Formula  Space group  System  Method  Remark  Result  lab value
MgCdZr2Zn2  Imma  -  SevenNet-l3i5 (machine-learned potential)  doubtful: it relaxed to a cell whose proportions differ from the given one's by over 8%  VRH shear modulus G 11.84 GPa; Hill-averaged Young's modulus 33.47 GPa; largest normal-mode wavenumber at the simulation cell's Brillouin-zone center 228.9 cm-1; Voigt-Reuss-Hill Poisson ratio ν_VRH 0.413; longitudinal acoustic velocity (polycrystalline average) 3.589 km/s; speed of sound (shear waves, polycrystal) 1.378 km/s  -
MgHfN2  I41/amd  -  DFT (PBEsol)  without LO-TO splitting  highest optical phonon frequency at Γ 566 cm-1  -
zinc-blende InSb  F-43m  -  HSE06 hybrid DFT  -  calculated band gap E_g 0.25 eV  band gap 0.18 eV (zincblende, 298 K)
KLiSO4  F-43m  -  HSE06 hybrid DFT  -  average volume per atom 16.0 Å3/atom  KLiSO4 (P63): volume 14.12 Å³/atom (diffraction)
ScAl4As5  I-4  -  SevenNet-l3i5 (machine-learned potential)  -  average volume per atom 24.6 Å3/atom  -
ScZr2ZnCu2Al3  Amm2  -  DFT (PBEsol)  -  formation energy -0.40 eV atom⁻¹  -
ScGaN2  Cm  -1% uniaxial strain along [010]  r2SCAN meta-GGA  -  frequency of the lowest Γ-point optical mode (negative values denote imaginary frequencies) 134.7 cm-1  -
Co2NiGe2  R3m  +0.8% uniaxial strain along [11-20]  r2SCAN meta-GGA  without LO-TO splitting  highest optical phonon frequency at Γ 279 cm-1  -
LaPdSb  F-43m  -  DFT (PBEsol)  -  hole effective mass m_h* harmonically averaged over directions 0.187 mₑ; VRH shear modulus G 36.86 GPa; Hill-averaged Young's modulus 96.99 GPa; elastic modulus C11 153.4 GPa; elastic modulus C12 54.86 GPa  -
antifluorite Mg2Si  -  -1% uniaxial strain along [111]  DFT (PBEsol)  without LO-TO splitting  highest optical phonon frequency at Γ 293 cm-1  unstrained Mg2Si (Fm-3m): highest zone-centre phonon 266.9 cm⁻¹ (300 K, infrared-active TO mode)
Sc3PtNi2  P4/mmm  -  HSE06 hybrid DFT  -  average volume per atom 16.4 Å3/atom  -
SnSi7  I-42m  at 4 GPa  r2SCAN meta-GGA  -  frequency of the lowest Γ-point optical mode (negative values denote imaginary frequencies) 110.0 cm-1; directionally averaged lattice thermal conductivity κ_L at 300 K 43.81 W/m-K; κ_L perpendicular to c at 300 K 46.27 W/m-K; lattice contribution to the c-axis thermal conductivity at 300 K 38.88 W/m-K; mean phonon thermal conductivity κ_ph at 300 K, excluding phonon-isotope scattering 47.68 W/m-K  -
SrCrF6  P312  on the lattice of SrMoF6  PBEsol+U  without LO-TO splitting  highest optical phonon frequency at Γ 577 cm-1  -
TaCo2Al  Fm-3m  -1.5% uniaxial strain along [110]  r2SCAN meta-GGA  -  D(E) averaged from about 0.2 eV below to about 0.2 eV above E_F 0.206 states/eV per atom; Fermi-surface average of v_F 4.920 10⁵ m/s; spin polarisation in the vicinity of the Fermi level 100 %; largest atomic spin magnetic moment 1.164 μ_B; energy difference ΔE with respect to the unstrained lattice 2.892 meV/atom; tension-positive uniaxial stress -4.776 GPa  unstrained TaCo2Al (Fm-3m): ordered moment 0.75 μB (for Co)
CsCl-type IrAl  -  +1.5% biaxial strain in the (110) plane  MACE-MPA-0 (machine-learned potential)  -  energy difference ΔE with respect to the unstrained lattice 7.908 meV/atom; average in-plane stress (σ_xx + σ_yy)/2 (tensile > 0) 5.940 GPa  -
Mg6TeS4Se  Cm  -  AM05  -  calculated band gap E_g 2.89 eV  -